Calculated properties

According to LDA, stannite Cu2HgGeS4 (I-42m) (-2.25% uniaxial strain along [110]) (remark: without LO-TO splitting) has a maximum zone-center phonon frequency (no LO-TO splitting) of 380 cm⁻¹. According to LDA, tetragonal Sr2IrH5 (#107) (+2.4% strain applied along the [001] axis) has a frequency of the lowest Γ-point optical mode (negative values denote imaginary frequencies) of 113.6 cm⁻¹. At the r2SCAN level, hexagonal Hf3W3Ge2Si (#189) shows a ΔHf of -0.46 eV per atom. According to PET-OMAD-S (machine-learned potential), triclinic HgGaAlSeTe3 (#1) has a G_VRH of 17.15 GPa, a Young's modulus (Voigt–Reuss–Hill average) of 43.19 GPa, a polycrystalline Poisson's ratio ν (Hill average) of 0.259, an isotropic aggregate VP of 2.965 km s⁻¹, a transverse sound velocity vt of the polycrystalline aggregate of 1.690 km s⁻¹ and a θD from elastic constants of 180.0 K. At the HSE06 level, rhombohedral BaAl2PbO6 (#148) shows a computed band gap Eg of 4.16 eV. At the rVV10 level, HfCl3Br (Pmn21) (remark: without LO-TO splitting) shows a maximum zone-center phonon frequency (no LO-TO splitting) of 376 cm⁻¹. At the PBEsol level, hexagonal ScZrCu2Ga2 (#187) shows an average volume per atom of 16.1 Å³/atom. At the PBEsol level, hexagonal La2Pd2GeAs (#187) shows an electron-phonon resistivity at 300 K of 87.1 micro-ohm cm. According to PBEsol, Sc2GaAl2N5 (R3m) (on the lattice of Sc2InAl2N5) (remark: without LO-TO splitting) has a maximum zone-center phonon frequency (no LO-TO splitting) of 679 cm⁻¹. At the SOGGA11-X level, rhombohedral RaSnF6 (#148) (pressure: 12 GPa) shows a computed band gap Eg of 10.12 eV. At the PBEsol level, ZrPdP (P-62m) shows an average volume per atom of 15.6 Å³/atom. At the PBEsol level, orthorhombic Cs2GeP2 (#72) ((100)-plane biaxial strain: -3.6%, cell clamped out of plane) shows an E(ε) − E(0) of 17.95 meV/atom and an avg. in-plane stress (+ = tension) of -2.610 GPa. According to PBEsol, cubic HfCu3S4 (#215) has an average volume per atom of 20.3 Å³/atom. According to r2SCAN, monoclinic In3Al2SbS6 (#12) (remark: doubtful: the gap is so narrow that the bands may be crossed or inverted) has a computed Eg^dir of 0.271 eV. At the HSE06 level, MnAl2 (P4/mmm) (remark: doubtful) shows a maximum zone-centre vibrational frequency of the computational cell of 376.5 cm⁻¹. At the HSE06 level, orthorhombic Cs2Sn2Cl5I (#38) (-1% (001) biaxial strain) shows a first-shell Cs bond distance (max.) of 3.932 Å and an out-of-plane strain ε⊥ for the (001) orientation of 0.564 %. According to MACE-MPA-0 (machine-learned potential), rhombohedral Sr2AuAs (#166) has a G_VRH of 12.70 GPa, a Young's modulus (Voigt–Reuss–Hill average) of 33.55 GPa, an elastic stiffness c11 of 58.19 GPa, an elastic stiffness c12 of 21.93 GPa, an elastic stiffness c13 of 25.03 GPa and an elastic stiffness c33 of 32.43 GPa. According to PET-OMat-S+D3(BJ) (machine-learned potential), Mg4Zn4S7Se (P3m1) has an average volume per atom of 21.2 Å³/atom. According to PBEsol, orthorhombic YIn2Ga2N5 (#44) has a computed band gap Eg of 0.44 eV. At the r2SCAN level, Zr5Zn (P4/mmm) shows an average volume per atom of 21.8 Å³/atom. According to AK13, cubic Ca4Po3Te (#221) has a ⟨ε∞⟩ of 6.000, a long-wavelength index of refraction (isotropic average) of 2.449 and a birefringence (ne − no) of 0.000. According to PBEsol, Cd2HgZn2S5 (R3m) has an incompressibility of 65 GPa. At the r2SCAN level, rocksaline MgMoN2 (-2% strain applied along the [0001] axis) shows an average volume per atom of 9.5 Å³/atom. Experiment gives unstrained MgMoN2 (P63/mmc) a volume of 9.68 Å³/atom (298 K, diffraction). At the HISS level, orthorhombic Ca2NiPd (#71) shows a D(E) averaged from about 0.4 eV below to about 0.4 eV above EF of 0.326 states/eV per atom.